{"compound": "UAu2Al2", "space_group": "P4/nmm", "method": "r2SCAN", "average volume per atom [Å³ per atom]": 20}
{"compound": "Ca2Rh2Ge", "space_group": "Fdd2", "method": "r2SCAN", "average volume per atom [Å³ per atom]": 21}
{"compound": "N2S3O2", "space_group": "P21", "method": "r²SCAN+D4", "average volume per atom [Å³ per atom]": 17}
{"compound": "Fe3VO6", "space_group": "P-1", "method": "PBEsol", "average volume per atom [Å³ per atom]": 10}
{"compound": "antifluorite Ag2Te", "space_group": "Fm-3m", "method": "r²SCAN+rVV10", "average volume per atom [Å³ per atom]": 24, "experimental value": "Ag2Te (P21/c): volume = 22.61 Å³/atom (diffraction)"}
{"compound": "CsVCl6", "space_group": "R-3m", "method": "r²SCAN+rVV10", "average volume per atom [Å³ per atom]": 29}
{"compound": "LiScSi", "space_group": "P-62m", "method": "r2SCAN", "average volume per atom [Å³ per atom]": 17}
{"compound": "CdS2O7", "space_group": "C2/c", "method": "r²SCAN+rVV10", "average volume per atom [Å³ per atom]": 15}
{"compound": "Li3Fe3Mo2O12", "space_group": "I-4m2", "method": "r²SCAN+U", "average volume per atom [Å³ per atom]": 11}
{"compound": "La2Y3Pt2In4", "space_group": "Pbam", "method": "r2SCAN", "average volume per atom [Å³ per atom]": 26}
{"compound": "CsCuF5", "space_group": "Cc", "method": "r2SCAN", "average volume per atom [Å³ per atom]": 17}
{"compound": "Ra3Nb2O8", "space_group": "R-3m", "method": "r²SCAN+rVV10", "average volume per atom [Å³ per atom]": 18}